DFT results

Task: estimate the HISS result for MgVN₂ (space group R3̄m) (moments aligned ferromagnetically).
Answer: highest spin moment of any atom 0.900 μB

Task: estimate the r2SCAN result for NpCu₄Al₈ (space group I4/mmm) (ε_biax = +4.5% in the (001) plane, all other strains zero) (remark: doubtful: the result may have an error that comes from the set-up or the analysis).
Answer: highest spin moment of any atom 3.884 μB

Q: What does PBEsol+SOC give for Cu₂MnTiS₄ (space group Fmm2)?
A: The highest spin moment of any atom is 3.948 μB and the maximum absolute local orbital moment is 0.004 μB.

Q: What does LDA give for ScMnAsO (space group P4/nmm) (spiral magnetic structure, 90° turn angle)?
A: The highest spin moment of any atom is 1.672 μB.

Q: What does WC give for HfCrRuAl (space group F4̄3m) (ε_biax = +2.4% in the (111) plane, all other strains zero)?
A: The highest spin moment of any atom is 2.844 μB.

Q: What does BLYP+SOC give for CdCoF₅ (space group Immm) (AFM stacking of FM (110) layers)?
A: The highest spin moment of any atom is 3.019 μB and the maximum absolute local orbital moment is 0.137 μB.

Task: estimate the r2SCAN+rVV10 result for CdMoF6 (space group R-3) (-0.8% biaxial strain in the (0001) plane).
Answer: highest spin moment of any atom 1.276 μB, strain energy E_s 0.201 meV/atom and avg. in-plane stress (+ = tension) -0.314 GPa

Q: What does PBEsol+SOC give for Hf₃FeIr₂ (space group P4/mmm)?
A: The highest spin moment of any atom is 1.204 μB and the maximum absolute local orbital moment is 0.044 μB.

As measured, unstrained Ba2MnS3 (orthorhombic Pnma) has an ordered moment of 3.38 μB (single crystal, for Mn, 4 K, single-crystal neutron diffraction).
Task: estimate the HISS result for Ba₂MnS₃ (space group Pnma) (at the lattice parameters of Ba₂ZnS₃).
Answer: highest spin moment of any atom 4.272 μB

Q: What does PBEsol give for Sr₃Cr₂O₈ (space group R3̄m) (+1.5% [0001] uniaxial strain, lateral dimensions fixed) (remark: doubtful: differences from other cells or methods may come from unequal k-meshes, smearings or other settings)?
A: The highest spin moment of any atom is 0.722 μB.

Q: What does PBEsol give for HoPo (space group I4/mmm) ((001) plane strained biaxially by +1%)?
A: The highest spin moment of any atom is 3.327 μB.

Q: What does SCAN+rVV10 give for Mn₃FeSn₂F₁₂ (space group C2)?
A: The highest spin moment of any atom is 4.602 μB.